Calculated properties

Ni3Sn-type LaAl3 [P63/mmc]; r2SCAN+rVV10; volume: 22 Å³/atom
EuTiO3 [Pm-3m]; HSE; volume: 12 Å³/atom [expt.: volume 11.91 Å³/atom (diffraction)]
rutile titanium dioxide; GGA-PBE; volume: 11 Å³/atom [expt.: volume 10.40 Å³/atom (diffraction)]
sanbornite (barium disilicate); HSE06+D3; volume: 15 Å³/atom [expt.: volume 15.05 Å³/atom (diffraction)]
hcp zinc [#194]; HSE; volume: 15 Å³/atom [expt.: volume 15.21 Å³/atom (diffraction)]
antifluorite Li2S [Fm-3m]; HSE; volume: 15 Å³/atom [expt.: volume 15.62 Å³/atom (diffraction)]
EuF2 (europium(II) fluoride) [#225]; optB86b-vdW; volume: 16 Å³/atom [expt.: volume 16.23 Å³/atom (diffraction)]
BiO(IO3) (bismuth oxyiodate) [#29]; optB86b-vdW; volume: 15 Å³/atom [expt.: volume 14.96 Å³/atom (296 K, diffraction)]
LaPO4 [P21/c]; revPBE; volume: 14 Å³/atom [expt.: volume 12.66 Å³/atom (diffraction)]
spinel CuRh2S4 [#227]; r2SCAN0; volume: 17 Å³/atom [expt.: volume 16.76 Å³/atom (diffraction)]
orthorhombic heptachromium tricarbide; revPBE; volume: 10 Å³/atom [expt.: volume 9.63 Å³/atom (diffraction)]
dimorphite (tetraarsenic trisulfide); B3LYP (remark: it relaxed far from the starting structure); volume: 65 Å³/atom [expt.: volume 26.08 Å³/atom (diffraction)]
Ba8 S15 Sn4 [#29]; GGA-PBEsol; volume: 28 Å³/atom
inverse Heusler Fe2CoGa; r²SCAN; volume: 12 Å³/atom [expt.: Fe2CoGa (Fm-3m): volume 11.99 Å³/atom (diffraction)]
beta-CdTeO3 [Pnma]; LAK; volume: 16 Å³/atom [expt.: volume 14.95 Å³/atom (293 K, diffraction)]
Rb1 Sb1 [#19]; HSE; volume: 44 Å³/atom [expt.: volume 42.17 Å³/atom (diffraction)]